First-principles data

crystal  symmetry  system  method  remark  result  experiment
CaZn2  No. 74  -  PBE0  -  compression modulus 44 GPa  -
FeB-type MnB  Pnma  -  r²SCAN  -  volume per atom 8.3 A^3/atom  volume 8.58 Å³/atom (diffraction)
MnGa4  No. 229  -  GGA-PBEsol  -  length of lattice vector a 5.511 Å  a = 5.596 Å (cubic PtHg4 type, 300 K, powder X-ray diffraction)
diaspore (AlO(OH))  Pnma  -  vdW-DF3-opt2  -  shear modulus of a randomly oriented polycrystal 118 GPa; Young's modulus of a randomly oriented polycrystal 283 GPa; isotropic Poisson's ratio 0.197; elastic stiffness constant C11 336 GPa; elastic stiffness constant C12 89.9 GPa; elastic stiffness constant C13 79.1 GPa  shear modulus 117.2 GPa (by Brillouin spectroscopy, on a single crystal)
TmIn3  No. 221  -  optB88-vdW  -  heat of formation -0.37 eV atom⁻¹  -
perovskite CaSnO3  -  -  PBE0  -  theoretical energy gap 4.97 eV  optical gap 4.44 eV (perovskite)
thortveitite-type Mn2P2O7  -  -  r²SCAN  -  length of lattice vector a 6.637 Å; unit cell dimension b 8.570 Å; c 4.545 Å; unit-cell angle β 102.79 °  a = 6.62, b = 8.578, c = 4.538 Å (powder, 296 K, X-ray diffraction, on the paper's own axes)
chalcopyrite ZnGeAs2  I-42d  -  AM05  -  length of lattice vector a 5.664 Å; c 11.196 Å  a = 5.672, c = 11.153 Å (chalcopyrite, 298 K)
D023 ZrAl3  I4/mmm  -  GGA-PBEsol  -  heat of formation -0.50 eV atom⁻¹  formation enthalpy -196 kJ/mol, or -0.5079 eV/atom (Knudsen effusion)
MoPt2-type VPt2  -  -  r2SCAN+D3  in its own antiferromagnetic order  net magnetization 0.00 μB/atom  -
PbO-type FeSe  -  -  PBE+U  -  speed of sound for longitudinal waves 1.97 km/s; transverse sound velocity 1.22 km/s; θ_Debye 74.6 K  Debye temperature 223 K (in the orthorhombic phase below about 90 K, from the low-temperature heat capacity, on a single crystal)
CsTa3O6(SeO3)2  No. 164  geometry: r2SCAN  TASK  -  theoretical smallest valence-to-conduction band separation at the same k-point 3.81 eV  -
rocksalt CsF  No. 225  -  MS2  -  elastic stiffness constant C33 46.5 GPa; elastic stiffness constant C44 7.7 GPa; elastic stiffness constant C66 7.7 GPa  C44 7.03 GPa (NaCl structure)
NbIr  P4/mmm  -  GGA-PBE  -  volume per atom 16.1 A^3/atom  volume 15.67 Å³/atom (diffraction)
NaInTe2  I4/mcm  -  r2SCAN, corrected for spin-orbit coupling  -  heat of formation -0.74 eV atom⁻¹  -
brucite Mg(OH)2  No. 164  -  rev-vdW-DF2  -  length of lattice vector a 3.166 Å; c 4.681 Å  a = 3.147, c = 4.769 Å (brucite)